At the HSEsol level, NbCoCu4 (F-43m) (+1.5% biaxial strain in the (001) plane) shows a calculated Eg of 0.00 eV.
At the r2SCAN+D3(BJ) level, C₁₈H₁₂N₄ (P1̄) ((001) plane strained biaxially by +3%, remaining dimensions unchanged) shows a calculated Eg of 1.76 eV.
At the HSE06 level, BaZrPd₂Sb₂ (P3̄m1) ((0001) biaxial strain, ε = +3%) shows a calculated Eg of 0.00 eV.
At the HISS level, ludlockite PbFe₄As₁₀O₂₂ ((001) biaxial strain, ε = +0.5%) (remark: not the ground state) shows a calculated Eg of 3.17 eV.
At the vdW-DF2 level, CdHg4Se5 (I-4) shows a calculated Eg of 0.00 eV.
At the CAM-B3LYP level, Tl₂CuAuI₆ (I4/mmm) (lattice fixed to that of Cs₂CuAuI₆) shows a calculated Eg of 3.82 eV.
At the PBEsol level, ordered Ge₀.₅Sn₀.₅Te (P4/mmm) (sheared by +4.5% between the [001] and [110] axes) shows a calculated Eg of 0.00 eV.
According to GW (G0W0@r2SCAN), MgAg₂GeTe₄ (P1) has a calculated Eg of 0.76 eV.
At the r2SCAN+rVV10 level, C10O10Mn2 (C2/c) shows a calculated Eg of 3.11 eV.
According to optB88-vdW, LaCdPS (R3̄m) (sheared by +3.6% between the [0001] and [11̄00] axes) has a calculated Eg of 0.55 eV.
At the HSE06 level, MnB4 (Immm) (spins parallel) shows a calculated Eg of 0.00 eV.
When As2S2Se (amorphous) is measured, the optical gap is 1.79 eV (298 K, photon energy where absorption coefficient is about 8 cm-1, optical transmission). At the HSEsol level, As₂S₂Se (R3̄m) shows a calculated Eg of 1.15 eV.
According to r2SCAN, Na5InF8 (R-3m) (started as C2/m) has a calculated Eg of 5.31 eV.
At the HSE06 level, sodium hydrogen selenide (P2₁/m) (sheared by +0.75% between the [001] and [010] axes) shows a calculated Eg of 3.50 eV.
At the HSE06 level, La₃Ni₂N₆ (I4/mmm) shows a calculated Eg of 0.00 eV.
According to optB86b-vdW, CaLaAuCd (F4̄3m) (lattice fixed to that of CaLaAuZn) has a calculated Eg of 0.00 eV.
At the r2SCAN level, La2ScAlO6 (C2/m) shows a calculated Eg of 4.48 eV.
As measured, SiSe2 (phase not stated) at ambient pressure has a band gap of 2.4 eV. At the DSH level, SiSe2 (Ibam) (at 2 GPa) shows a calculated Eg of 2.85 eV.
At the HSE06 level, HgSnSe (R3m) shows a calculated Eg of 1.36 eV.
At the r2SCAN level, TaPt₆Pb (Cmmm) (Cmmm configuration) shows a calculated Eg of 0.00 eV.
In the lab, unstrained Sb2Te3 (layered quintuple-layer structure, R-3m) shows a band gap of 0.2 eV (scanning tunneling spectroscopy). At the r2SCANh level, antimony telluride (R3̄c) (uniaxially strained by -2% along [11̄00]) shows a calculated Eg of 1.04 eV.
At the HSE06 level, SrNiAgSi (R3m) shows a calculated Eg of 0.00 eV.
At the r2SCAN+D3(BJ) level, LaAlSe₃ (Pm3̄m) shows a calculated Eg of 0.00 eV.
According to r2SCAN, Sc₃RuIr₂Al₃ (P6̄2m) (uniaxially strained by -1.2% along [0001]) has a calculated Eg of 0.00 eV.
At the OFR2 level, TiRuPtZn (I4̄m2) (lattice fixed to that of TiCoPtZn) shows a calculated Eg of 0.00 eV.
At the vdW-DF level, LaPdSn₂ (Cmcm) shows a calculated Eg of 0.00 eV.
At the HSE06 level, WGeO₄ (P4̄2₁m) shows a calculated Eg of 1.03 eV.
As measured, unstrained MgCu2O3 (Pmmn) has a band gap of 1.0 eV. According to AM05, MgCu2O3 (Pmmn) (+1.5% shear strain between [100] and [001]) has a calculated Eg of 0.00 eV.
According to r2SCAN, BaSr₂Ti₃O₉ (P4/mmm) ((100) biaxial strain, ε = +0.5%) has a calculated Eg of 2.19 eV.
At the rVV10 level, C₁₂H₁₂Br₂Cl₂CuN₂ (P1̄) ((001) plane strained biaxially by +3%, remaining dimensions unchanged) shows a calculated Eg of 0.72 eV.
According to r2SCAN, Li₈WSe₃O₁₆ (P2) has a calculated Eg of 2.87 eV.
According to r2SCAN, ordered Cd₀.₄Hg₀.₆Se₀.₄Te₀.₂S₀.₄ (Pm) (pressurized to 4.5 GPa) (remark: doubtful: the gap is so narrow that the bands may be crossed or inverted) has a calculated Eg of 0.14 eV.